{"compound": "Rh₂Re", "space_group": "Cmcm, #63", "system": "+2% biaxial strain in the (010) plane", "method": "DFT-LDA", "average volume per atom [A^3/atom]": 14}
{"compound": "Pd₂HfMg", "space_group": "Fm-3m, #225", "system": "+3% biaxial strain in the (111) plane", "method": "DFT-LDA", "average volume per atom [A^3/atom]": 17}
{"compound": "MoIr3", "space_group": "P63/mmc", "observed": "volume = 14.29 Å³/atom (diffraction)", "method": "DFT (PBEsol)", "average volume per atom [A^3/atom]": 14}
{"compound": "RuCo₂Ta", "space_group": "P4/mmm, #123", "method": "DFT-LDA", "average volume per atom [A^3/atom]": 12}
{"compound": "delafossite CuLaO₂", "space_group": "R-3m, #166", "system": "+3% uniaxial strain along [11-20]", "observed": "unstrained CuLaO2 (R-3m): volume = 18.10 Å³/atom (diffraction)", "method": "HSE06 hybrid DFT", "average volume per atom [A^3/atom]": 18}
{"compound": "HfTeH2", "space_group": "R3m", "method": "HSE06 hybrid DFT", "average volume per atom [A^3/atom]": 14}
{"compound": "Mg2S3O", "space_group": "P21", "method": "DFT (PBEsol)", "average volume per atom [A^3/atom]": 16}
{"compound": "AuZr₂Hf", "space_group": "P4/mmm, #123", "method": "PET-OMat-S (machine-learned potential)", "average volume per atom [A^3/atom]": 21}
{"compound": "Sc3AlN4", "space_group": "Pm-3m", "system": "-2.25% uniaxial strain along [001]", "method": "DFT (PBEsol)", "average volume per atom [A^3/atom]": 10}
{"compound": "Cd2PbHgSTe3", "space_group": "Pm", "method": "rSCAN", "average volume per atom [A^3/atom]": 36}
{"compound": "Hf2CSn", "space_group": "R-3m", "method": "r2SCAN meta-GGA", "average volume per atom [A^3/atom]": 18}
{"compound": "Mo2AuC", "space_group": "P63/mmc", "method": "HSE06 hybrid DFT", "average volume per atom [A^3/atom]": 14}
{"compound": "K₂RbP", "space_group": "Fm-3m, #225", "method": "r2SCAN meta-GGA", "average volume per atom [A^3/atom]": 32}
{"compound": "AlGa₂YAs₄", "space_group": "I-42m, #121", "method": "r2SCAN meta-GGA", "average volume per atom [A^3/atom]": 25}
{"compound": "LiCuGa2Se4", "space_group": "I-42m", "method": "HSE06 hybrid DFT", "average volume per atom [A^3/atom]": 23}
{"compound": "LiKSe", "space_group": "P4/nmm, #129", "observed": "volume = 24.62 Å³/atom (diffraction)", "method": "SCAN", "average volume per atom [A^3/atom]": 24}